formula; symmetry; system; functional; remark; top zone-centre optical mode [cm⁻¹]; observed
Sn2GeSi3N8; Pm; -; PBE; without LO-TO splitting; 924; -
NaCl-type NaI; -; -4.5% uniaxial strain along [111]; PBE; without LO-TO splitting; 107; NaI (Fm-3m): highest zone-centre phonon 115 cm⁻¹ (film, far-infrared transmission)
AuCu3-type YIn3; Pm-3m; -; PBEsol; without LO-TO splitting; 166; -
tetragonal ZrGeO4; P-4m2, #115; -; rigid-ion Morse (force field); without LO-TO splitting; 1000; ZrGeO4 (I41/a): highest zone-centre phonon 802 cm⁻¹ (powder, Raman spectroscopy)